First-principles data

Formula & Symmetry & System & measured & Method & Remark & Result \\
\hline
monoclinic HfZrSe₂Te₂ & No. 10 & - & - & rVV10 & - & density of states within about 0.2 eV of the Fermi level 0.164 states/eV per atom \\
orthorhombic WMo(1 0 0) & No. 65 & d_slab = 11.1 Å & - & DFT-r2SCAN & - & density of states within about 0.2 eV of the Fermi level 0.867 states/eV per atom \\
tetragonal TaCo₂Al(1 1 0) & No. 123 & d_slab = 7.9 Å & - & DFT-PBE & - & density of states within about 0.2 eV of the Fermi level 1.019 states/eV per atom \\
rhombohedral TiSn₂Se₆ & No. 148 & - & - & DFT (LDA) & - & density of states within about 0.2 eV of the Fermi level 0.481 states/eV per atom \\
cubic NbNiSi(1 1 0) & No. 216 & d_slab = 10.0 Å & - & WC & doubtful & density of states within about 0.2 eV of the Fermi level 0.439 states/eV per atom \\
white tin (tin) & - & (0 0 1) surface, d_slab = 11.1 Å & - & DFT (LDA) & doubtful & density of states within about 0.2 eV of the Fermi level 0.470 states/eV per atom \\
Nb2AsP & Imm2 & - & - & DFT (LDA) & doubtful & density of states within about 0.2 eV of the Fermi level 0.177 states/eV per atom; mean Fermi velocity 3.119 10⁵ m/s \\
Cu3Sn & P63/mmc & (0001) surface, 4.2 Å film & - & LDA (VWN) & - & density of states within about 0.2 eV of the Fermi level 0.501 states/eV per atom \\
orthorhombic TiNbO₄(1 0 0) & No. 44 & d_slab = 3.9 Å & - & DFT-r2SCAN & doubtful: the average over energy may be far from the value at the Fermi level itself, and can even change the other way & density of states within about 0.2 eV of the Fermi level 0.922 states/eV per atom \\
tetragonal HfTiN₂(1 1 0) & No. 123 & d_slab = 4.4 Å & - & DFT-PBEsol & - & density of states within about 0.2 eV of the Fermi level 0.545 states/eV per atom \\
ThCr2Si2-type SrCo₂P₂(1 0 1) & No. 139 & d_slab = 7.1 Å & - & WC & - & density of states within about 0.2 eV of the Fermi level 0.530 states/eV per atom \\
silver & - & slab model of the (0001) surface, t ≈ 7 Å, outermost Ag atoms replaced with Cu & - & r²SCAN+SOC & - & density of states within about 0.2 eV of the Fermi level 0.335 states/eV per atom \\
lautite (CuAsS) & - & (0 0 1) surface, d_slab = 8.1 Å & - & rSCAN & - & density of states within about 0.2 eV of the Fermi level 0.524 states/eV per atom \\
orthorhombic MnP & Pnma & - & ordered moment 1.29 μB (for Mn) & DFT-PBE & - & density of states within about 0.2 eV of the Fermi level 0.521 states/eV per atom; spin polarisation near the Fermi level -49.98 %; largest spin moment on one atom 1.432 μB \\
NiAs-type PtSn & P63/mmc & (10-10) surface, 7.1 Å film & - & DFT-r2SCAN & - & density of states within about 0.2 eV of the Fermi level 0.458 states/eV per atom \\
orthorhombic RuNi₃(1 0 0) & No. 59 & d_slab = 6.2 Å & - & DFT-PBEsol & - & density of states within about 0.2 eV of the Fermi level 1.826 states/eV per atom \\
tetragonal Hf₃Ge₂(1 0 0) & No. 127 & d_slab = 10.6 Å & - & DFT (LDA) & - & density of states within about 0.2 eV of the Fermi level 0.929 states/eV per atom \\
orthorhombic AuCuSn₂(0 1 0) & No. 44 & d_slab = 5.2 Å & - & DFT-PBEsol & - & density of states within about 0.2 eV of the Fermi level 0.627 states/eV per atom \\
orthorhombic PtNiGe₂ & No. 31 & - & - & DFT-PBEsol & - & density of states within about 0.2 eV of the Fermi level 0.303 states/eV per atom \\
cubic niobium carbide(0 0 1) & - & d_slab = 9.0 Å & - & DFT-PBEsol & - & density of states within about 0.2 eV of the Fermi level 0.411 states/eV per atom \\
monoclinic PdTa₂S₄Se₂ & No. 8 & - & - & PBE+D3(BJ) & - & density of states within about 0.2 eV of the Fermi level 0.150 states/eV per atom \\
LaBC & I4mm & - & - & DFT-PBEsol & - & density of states within about 0.2 eV of the Fermi level 0.564 states/eV per atom; mean Fermi velocity 3.124 10⁵ m/s \\
rhombohedral Hf₄N₃(112̄0) & No. 160 & d_slab = 6.4 Å & - & DFT-PBE & - & density of states within about 0.2 eV of the Fermi level 0.611 states/eV per atom \\
orthorhombic TlIn & No. 74 & - & - & PW91 & - & density of states within about 0.2 eV of the Fermi level 0.558 states/eV per atom \\